{"formula": "Zr4CSb2As", "case": "(11-20) surface slab, about 7 Å thick, with Bi for the outermost Sb", "xc": "HSE03", "E_vac − E_F [eV]": 4.0}
{"formula": "ordered SrSe0.8Te0.2", "sg": "I4/m, tetragonal", "case": "arsenic replacing selenium, 1 in 16", "xc": "r2SCAN+D4", "total spin magnetic moment of the cell [Bohr magnetons]": 1, "largest local magnetic moment (spin contribution) [Bohr magnetons]": 0.597}
{"formula": "(110) ordered Ba0.5Sr0.25Ca0.25 surface", "sg": "P4mm, tetragonal", "case": "10.1 Å film", "xc": "DFT (r2SCAN)", "E_vac − E_F [eV]": 2.5}
{"formula": "PtIrZr2Si2", "sg": "Pmn2_1, orthorhombic", "xc": "DFT (PBEsol)", "remark": "without LO-TO splitting", "highest-frequency Γ mode without LO–TO splitting [cm-1]": 392}
{"formula": "SnCaNa2Br6", "sg": "R3, rhombohedral", "case": "neutral sodium vacancy (site 1 of 2), 30-atom cell", "xc": "hybrid DFT (HSE06)", "calculated widest gap in the density of states around E_F [eV]": 3.288, "calculated occupied-unoccupied gap [eV]": 0.773, "total spin magnetic moment of the cell [Bohr magnetons]": 1, "largest local magnetic moment (spin contribution) [Bohr magnetons]": 0.294}
{"formula": "PtNiS4", "sg": "P2/m", "case": "sheet, 1 layer", "xc": "HSE06+D3(BJ)", "calculated VBM–CBM gap [eV]": 1.3}
{"formula": "calcium orthovanadate", "sg": "C2/m, monoclinic", "case": "tin replacing vanadium, 1 in 8", "xc": "DFT (r2SCAN)", "remark": "doubtful: two programs disagree under PBEsol", "energy of substitution [eV]": 7.2}
{"formula": "(100) Zn3AuCa surface", "sg": "I4mm, tetragonal", "case": "4.1 Å film", "xc": "DFT (PBEsol)", "E_vac − E_F [eV]": 3.6}
{"formula": "(110) SnWV surface", "sg": "I4/mmm, tetragonal", "case": "6.7 Å film", "xc": "hybrid DFT (HSE06)", "remark": "doubtful: it includes the strain energy of another functional's geometry", "surface formation energy [J/m^2]": 1.7}
{"formula": "BeZnTe2", "sg": "P-4m2", "case": "neutral Zn vacancy, 32-atom cell, from the pure elements", "xc": "DFT (r2SCAN)", "defect formation enthalpy ΔH_f [eV]": 2.5}
{"formula": "ZnTlLiSe2", "sg": "C2/m, monoclinic", "case": "neutral thallium on the zinc site, 30-atom cell", "xc": "DFT (r2SCAN)", "total spin magnetic moment of the cell [Bohr magnetons]": 0.989, "largest local magnetic moment (spin contribution) [Bohr magnetons]": 0.159}
{"formula": "BiSbP2", "sg": "Pm, monoclinic", "xc": "MACE-MPA-0 (machine-learned potential)", "cell volume per atom [A^3/atom]": 26}
{"formula": "K3Na2I5", "sg": "Immm", "case": "(010) surface, 10.3 Å film", "xc": "HSE12s", "calculated E_g^dir [eV]": 4.804}
{"formula": "(001) GaIrY surface", "sg": "Pnma, orthorhombic", "case": "11.5 Å film", "xc": "r2SCAN+SOC", "DOS near E_F (about ±0.2 eV) [states/eV per atom]": 0.625}
{"formula": "Lu2SiO5", "sg": "P21/c", "case": "Li substituting for Si, 1 in 4", "xc": "DFT (PBEsol)", "calculated widest gap in the density of states around E_F [eV]": 3.606, "calculated occupied-unoccupied gap [eV]": 0.252, "measured": "undoped Lu2SiO5 (C2/c): optical gap = 6.6 eV (8 K)"}
{"formula": "(100) W5Ta surface", "sg": "C2/m, monoclinic", "case": "9.5 Å film", "xc": "HSE12s", "remark": "doubtful: it includes the strain energy of another functional's geometry", "surface formation energy [J/m^2]": 4.6}